{"compound": "orthorhombic Lu2BaO4", "space_group": "Pnma", "method": "r²SCAN", "lattice thermal conductivity in its best direction at 300 K by the Boltzmann equation in r2SCAN [W/(m K)]": 10.96}
{"compound": "cubic TiCo2Ge", "space_group": "Fm-3m", "method": "the RPA on formation and cohesion (on r2SCAN's orbitals)", "remark": "from ferromagnetic hcp Co and hcp Ti", "formation energy by the RPA [eV per atom]": -0.44, "lab value": "formation enthalpy -237.2 kJ/mol, or -0.6146 eV/atom (powder, 298 K, high-temperature direct synthesis calorimetry)"}